Compound	Space group	Method	Remark	Result	measured
CuMg2GaSe4	I-42m	DFT-HSE06	-	calculated minimum direct energy gap 2.21 eV; calculated E_gap with SO coupling 2.19 eV	-
Sr2YMoO6	P21/c	DFT-HSE06	-	calculated minimum direct energy gap 1.39 eV	-
Ba3Fe2ZrO8	P-3m1	r2SCAN+U	-	calculated minimum direct energy gap 3.15 eV	-
Nd2B8O15	P2/c	DFT-r2SCAN	4f levels left out	calculated minimum direct energy gap 5.83 eV	-
TlNa2K3Cl6	C2/m	DFT-HSE06	-	calculated minimum direct energy gap 5.00 eV; calculated E_gap with SO coupling 4.75 eV; calculated E_g^dir (with SOC) 4.76 eV	-
TlVS2O8	R-3	DFT-HSE06	-	calculated minimum direct energy gap 3.48 eV; calculated E_gap with SO coupling 3.32 eV	-
Zr2HfS6	C2/m	DFT-HSE06	-	calculated minimum direct energy gap 1.76 eV; calculated E_gap with SO coupling 1.70 eV; calculated E_g^dir (with SOC) 1.76 eV	-
AlFeMgO4	P4_122	DFT-HSE06	-	calculated minimum direct energy gap 3.54 eV	-
AgLaSrS3	P2_1/m	r2SCAN+rVV10	-	calculated minimum direct energy gap 1.80 eV	-
TiY3Li3S8	R-3m	DFT-HSE06	-	calculated minimum direct energy gap 2.14 eV; calculated E_gap with SO coupling 2.11 eV	-
C12H8Br2O4S2	C2/c	r2SCAN+rVV10	-	calculated minimum direct energy gap 2.48 eV	-
C16H22Cl6F2N2Sn	P-1	DFT-HSE06	-	calculated minimum direct energy gap 3.81 eV; calculated E_gap with SO coupling 3.80 eV; calculated E_g^dir (with SOC) 3.82 eV	optical gap 4.24 eV
C10H12N2O4S	P-1	DFT-HSE06	-	calculated minimum direct energy gap 3.64 eV; calculated E_gap with SO coupling 3.54 eV	-
Ce2W3O12	C2/c	DFT-HSE06	-	calculated minimum direct energy gap 3.07 eV	-
CeNa2Sb2S6	C2/m	DFT-HSE06	-	calculated minimum direct energy gap 1.50 eV; calculated E_gap with SO coupling 1.36 eV; calculated E_g^dir (with SOC) 1.37 eV	-
AuCs2I6Br	I4/mmm	r2SCAN+rVV10	-	calculated minimum direct energy gap 1.16 eV; calculated E_gap with SO coupling 0.79 eV	-